First-principles data

## Al3BN2P2 (P-4m2)
HISS results
volume: 13 Å³/atom

## CuPt-ordered InAlP2, 3 GPa
GGA-PBEsol results
volume: 22 Å³/atom

## B3N2P (Imm2), -1.5% equibiaxial strain in (100)
r²SCAN results
volume: 8 Å³/atom

## HfScTa4 (F-43m)
r2SCAN+rVV10+SOC results
volume: 20 Å³/atom

## SrSiO3 (Pm-3m), +3% uniaxial strain parallel to [110]
TM results
volume: 10 Å³/atom
observed: unstrained SrSiO3 (C2/c): volume = 14.87 Å³/atom (293 K, diffraction)

## TiNH (F-43m)
r²SCAN results
volume: 8 Å³/atom

## NbNi2 (Immm)
r²SCAN results
volume: 13 Å³/atom

## BaIr2Cu (R3m), -2.4% equibiaxial strain in (0001)
r2SCAN+SOC results
volume: 22 Å³/atom

## Al6N5P (P31m)
PET-OMAD-S (machine-learned potential) results
volume: 12 Å³/atom

## half-Heusler ZrIrAs
r²SCAN results
volume: 19 Å³/atom

## Cs2CaI3Cl (Immm)
r2SCAN+D4 results
volume: 46 Å³/atom

## CdCN2 (R-3m), +1.6% biaxial strain in the (11-20) plane
GGA-PBEsol results
volume: 13 Å³/atom
observed: unstrained CdCN2 (R-3m): volume = 13.10 Å³/atom (diffraction)

## Ga4Al3PAs6 (R3m)
GFN1-xTB (tight binding) results
volume: 23 Å³/atom

## BaAg3Pb (I4mm)
WC results
volume: 26 Å³/atom

## Cd5BeS4Se2 (Pmm2)
GGA-PBEsol results
volume: 24 Å³/atom

## NiO (P3m1)
BEEF-vdW results
volume: 12 Å³/atom
observed: NiO (Fm-3m): volume = 9.11 Å³/atom (diffraction)